Simulation summary

With HSE06 hybrid DFT, we obtain for Co₄Al₃Sn (P4/mmm, tetragonal) a bulk elastic modulus of 193 GPa.

With DFT (PBEsol), we obtain for BaMg₂SeS₂ (Immm, orthorhombic) (+3% uniaxial strain along [001], other dimensions held) a static relative permittivity of 16.

With PET-MAD-S 1.6 (machine-learned potential), we obtain for TaWRu₃ (Cmcm, orthorhombic) a bulk elastic modulus of 219 GPa.

Calculations on Co₃NiSi₈ (Pm3̄m, cubic) (+4.5% biaxial strain in the (110) plane) with HISS yield a DOS near EF (about ±0.4 eV) of 0.212 states/eV per atom, a strain energy of 39.38 meV/atom and a mean in-plane stress σ∥ (positive = tensile) of 11.06 GPa.

Calculations on LuMoO₄Cl (P1̄, triclinic) with r2SCAN meta-GGA yield a maximum first-shell Cl–neighbour separation r_max of 2.689 angstrom.

Calculations on Rb₂Na₂TiSe₄ (C222, orthorhombic) with DD-RSH-CAM+SOC yield a calculated band gap Eg of 4.3 eV.

Calculations on Co₃Ni (P6̄m2, hexagonal) with SOGGA11 yield a magnetic moment per atom of 1.4 μ_B/atom.

With DFT (PBEsol), we obtain for BeAlSiPN₂ (Cc, monoclinic) a longitudinal sound velocity vl (polycrystalline) of 9.875 km s⁻¹, an isotropic aggregate VS of 5.721 km s⁻¹ and a Debye temperature derived from elastic moduli of 842.0 K.

Calculations on Cd2SeTe (Pmmn) with DFT (PBEsol) yield a DOS near EF (about ±0.2 eV) of 0.100 states/eV per atom.

With r2SCAN meta-GGA, we obtain for Hf₃RuGa₂ (P4/mmm, tetragonal) a mean atomic volume of 18 A^3/atom.

With HSE06 hybrid DFT, we obtain for delafossite PdCoO₂ (R3̄m, rhombohedral) (+0.5% uniaxial strain along [0001]) a calculated band gap Eg of 0.0 eV. Experiment gives unstrained PdCoO2 (R-3m) a band gap of 0 eV (a metal, no gap).

With HSE06 hybrid DFT, we obtain for Mg₂Rh₂Ge (C2/m, monoclinic) a mean atomic volume of 17 A^3/atom.

Calculations on NaMgCuF6 (P312) with TASK (remark: doubtful) yield an effective mass of electrons of 7.67 m0.

With PET-OMat-S (machine-learned potential), we obtain for Al₇PAs₆ (R3m, rhombohedral) a heat of formation of -0.5 eV atom⁻¹.

Calculations on Ti₂PtPdGa₂ (P6̄m2, hexagonal) (at 8 GPa) with WC yield a mean atomic volume of 14 A^3/atom.

Calculations on RbNaZn₂P₂ (P3̄m1, trigonal) with TASK yield a directionally averaged hole effective mass (harmonic mean) of 0.263 m0.

Calculations on Mg₂PtPd (I4/mmm, tetragonal) with rSCAN yield a DOS near EF (about ±0.2 eV) of 0.237 states/eV per atom and a mean carrier speed at the Fermi energy of 10.16 10⁵ m/s.

With r2SCAN meta-GGA, we obtain for Ba₂V₃O₉ (P2₁, monoclinic) (-0.5% biaxial strain in the (001) plane) a largest atomic spin magnetic moment of 0.768 μB, a strain energy of 0.281 meV/atom and a mean in-plane stress σ∥ (positive = tensile) of -0.622 GPa.

Calculations on BeZn₂O₃ (Imm2, orthorhombic) with r2SCAN meta-GGA yield a unit-cell parameter a of 2.985 angstrom, a unit-cell edge length b of 9.104 angstrom, a c of 4.372 angstrom, a density of 5.249 g/cc and a mean nearest-neighbour distance of 1.758 angstrom.

With r²SCAN+D3(BJ)-ATM, we obtain for Mg₃CdTe₄ (P4̄m2, tetragonal) a calculated band gap Eg of 2.5 eV. When Mg3CdTe4 (alloy, F-43m) is measured, the band gap is 2.8 eV (film).

Calculations on CuAl₃ (P4/nmm, tetragonal) with HSE06 hybrid DFT (remark: doubtful: it includes the strain energy of another functional's geometry) yield a heat of formation of -0.1 eV atom⁻¹.

Calculations on InGa₂SbN₄ (R3m, rhombohedral) with SevenNet-l3i5 (machine-learned potential) yield a mean atomic volume of 14 A^3/atom.

With DFT (PBEsol), we obtain for In₅As₃SO₂ (Pmm2, orthorhombic) (-0.8% uniaxial strain along [100]) a mean atomic volume of 26 A^3/atom.

Calculations on trigonal BaSi₂ (P3̄m1, trigonal) (at 2 GPa) with r2SCAN meta-GGA yield a mean atomic volume of 25 A^3/atom. As measured, BaSi2 (P-3m1) at ambient pressure has a volume of 25.20 Å³/atom (diffraction).

Calculations on Pt₃In₂Cu (P3̄m1, trigonal) with PET-OMAD-S (machine-learned potential) (remark: without LO-TO splitting) yield an ω_max(Γ) of 229 cm⁻¹.

With HSE06+D3, we obtain for InGaS₃ (Cmc2₁, orthorhombic) (+0.75% biaxial strain in the (010) plane) a calculated band gap Eg of 2.8 eV. In experiments on unstrained InGaS3 (P61), the band gap is 2.73 eV (imaging spectroscopic ellipsometry).

With r2SCAN meta-GGA, we obtain for In₇AsSb₆ (R3m, rhombohedral) a unit-cell parameter a of 4.594 angstrom, a c of 78.72 angstrom, a density of 5.573 g/cc and a mean nearest-neighbour distance of 2.795 angstrom.

Calculations on FeB (Cmcm, orthorhombic) with r²SCAN+rVV10 yield a mean atomic volume of 8 A^3/atom. Measurements on FeB (Pnma) find a volume of 8.23 Å³/atom (300 K, diffraction).

With HISS, we obtain for ZrSnS₂Te₂ (P3m1, trigonal) a calculated band gap Eg of 0.0 eV.

Calculations on Ba₄PBiO (I4mm, tetragonal) with r2SCAN meta-GGA yield a lowest optical-branch frequency at the BZ center (negative for an imaginary mode) of 32.11 cm⁻¹.

With MACE-MPA-0 (machine-learned potential), we obtain for BaLa₂O₂ (I4/mmm, tetragonal) a mean atomic volume of 34 A^3/atom.

Calculations on double perovskite Ba2ScTaO6 (Fm-3m) with HSE06 hybrid DFT yield a calculated direct gap Eg,dir of 4.698 eV. As measured, Ba2ScTaO6 (Fm-3m) has a band gap of 4.66 eV (powder, diffuse reflectance).